First-principles data

When IrCo2Si3 (P4/mmm, no. 123) is calculated with MACE-MPA-0 (machine-learned potential), the V/N is 11.4 Å³ per atom. We ran OFR2 on Al3Nb (P4/mmm, no. 123) and found that its V/N is 16.3 Å³ per atom. We ran HSEsol on WCs2OCl5 (I4mm, no. 107) and found that its computed bandgap is 0.00 eV. We ran r2SCAN on Y2EuO4I (P4/mmm, no. 123) and found that its formation enthalpy is -3.27 eV per atom. We ran PBEsol on TiScN (P-6m2, no. 187) and found that its lowest optical-branch frequency at the BZ center (negative for an imaginary mode) is 88.11 cm^-1. When InSr2KBr6 (R3, no. 146) is calculated with r2SCAN (remark: without LO-TO splitting), the highest optical phonon frequency at Γ is 149 cm^-1. We ran HSE06 on Mn5S4Se (Cm, no. 8) (remark: not the ground state) and found that its net spin moment is 2.50 Bohr magnetons per atom. We ran SOGGA11 on AlGaNP (P3m1, no. 156) (uniaxial ε_[11-20] = -2.25%, ε_⊥ = 0) (remark: without LO-TO splitting) and found that its highest optical phonon frequency at Γ is 715 cm^-1. When Mg3ZnSi2S8 (R-3m) is calculated with PBEsol, the longitudinal sound velocity v_l (polycrystalline) is 6.829 km/s, the transverse wave speed c_T in a polycrystalline solid is 3.677 km/s and the Debye temperature from elastic constants is 463.7 K. We ran SG4 on CoNiTa4 (I422, no. 97) and found that its V/N is 15.2 Å³ per atom. We ran PET-OMat-S (machine-learned potential) on Cd4Mg2Se5Te (Cm) and found that its modulus of rigidity (Hill average) is 15.00 GPa, its VRH-averaged elastic modulus E is 40.26 GPa, its largest normal-mode wavenumber at the simulation cell's Brillouin-zone center is 278.4 cm^-1, its polycrystalline Poisson's ratio ν (Hill average) is 0.342, its longitudinal sound velocity v_l (polycrystalline) is 3.647 km/s and its transverse wave speed c_T in a polycrystalline solid is 1.785 km/s. We ran LDA on In4GeS3 (I4/mmm, no. 139) (uniaxial ε_[100] = +2%, ε_⊥ = 0) and found that its average DOS within approximately ±0.2 eV of the Fermi level is 0.258 states/eV per atom. We ran PBEsol on ZnMg3O4 (Pmmm, no. 47) (at 8 GPa) and found that its V/N is 9.0 Å³ per atom. When Pb5SSeTe3 (R3m) is calculated with r2SCAN, the effective mass of electrons is 0.39 m_e. When TaNO (I41md) is calculated with LDA (VWN), the computed bandgap is 1.45 eV. Experiment gives TaNO (P21/c) a band gap of 2.4 eV. We ran PBEsol on SrBaGeSe4 (Pm, no. 6) and found that its reciprocal of the direction-averaged inverse hole effective mass is 0.362 m_e and its largest normal-mode wavenumber at the simulation cell's Brillouin-zone center is 292.6 cm^-1. When AsSeCl (C2/m, no. 12) is calculated with LDA, the K_0 is 30 GPa. When PbZn3Se3Te (R3m) (on the lattice of CdZn3Se3Te) is calculated with r2SCAN, the mean distance to the closest neighbouring atom is 2.471 angstrom and the mean Pb-site bond distance (CN = 4) is 2.886 angstrom. When CuNiSr2Sb2 (P-6m2, no. 187) (+2.4% biaxial strain parallel to (0001)) is calculated with PBEsol (remark: without LO-TO splitting), the highest optical phonon frequency at Γ is 183 cm^-1. When akimotoite (MgSiO3) (uniaxial ε_[1-100] = +1.5%, ε_⊥ = 0) is calculated with M06, the computed E_g^dir is 9.023 eV. In the lab, unstrained MgSiO3 (enstatite, Pbca) shows a band gap of 8.8 eV (300 K, normal-incidence specular reflectance). We ran PBEsol on HgAg2Cl3I (P1, no. 1) and found that its modulus of rigidity (Hill average) is 3.78 GPa, its VRH-averaged elastic modulus E is 10.43 GPa, its polycrystalline Poisson's ratio ν (Hill average) is 0.381, its longitudinal sound velocity v_l (polycrystalline) is 1.945 km/s and its transverse wave speed c_T in a polycrystalline solid is 0.854 km/s. We ran PET-OMAD-S (machine-learned potential) on Hg3BeTe4 (I-42m, no. 121) and found that its V/N is 30.8 Å³ per atom. When Al2PtNi (Fm-3m, no. 225) is calculated with rSCAN, the V/N is 13.2 Å³ per atom. When WLuO4 (P2/c, no. 13) (at 5 GPa) is calculated with r2SCAN, the average DOS within approximately ±0.4 eV of the Fermi level is 0.393 states/eV per atom. We ran HSE06 on Hg5S4Se (I4/mmm, no. 139) (cell parameters taken from Pb5S4Se) and found that its average DOS within approximately ±0.2 eV of the Fermi level is 0.511 states/eV per atom. When NiZnAl (Pmmm) is calculated with SevenNet-0 (machine-learned potential) (remark: doubtful: it relaxed to a cell whose proportions differ from the given one's by over 8%), the K_0 is 99 GPa. When Ge2SeTe (R3m, no. 160) ((0001) in-plane biaxial strain of +3%, no out-of-plane cell relaxation) is calculated with PBEsol0, the computed bandgap is 1.36 eV. When WTi3CN (Imm2, no. 44) is calculated with PBEsol, the longitudinal sound velocity v_l (polycrystalline) is 6.730 km/s, the transverse wave speed c_T in a polycrystalline solid is 3.751 km/s and the Debye temperature from elastic constants is 535.6 K. When VAu3Se4 (P-43m, no. 215) (+1.5% biaxial strain parallel to (110)) is calculated with HSE06, the lowest optical-branch frequency at the BZ center (negative for an imaginary mode) is 28.97 cm^-1. We ran PBEsol on FeB (Cmcm, no. 63) (+2.4% biaxial strain parallel to (001)) and found that its V/N is 7.9 Å³ per atom. Measurements on unstrained FeB (Pnma) find a volume of 8.23 Å³/atom (300 K, diffraction). When N3SO2F (Cc, no. 9) (at 1 GPa) is calculated with rVV10, the V/N is 13.2 Å³ per atom. We ran r2SCAN on Co3ScB2 (P6/mmm, no. 191) (uniaxial ε_[11-20] = +3%, ε_⊥ = 0) (remark: without LO-TO splitting) and found that its highest optical phonon frequency at Γ is 643 cm^-1.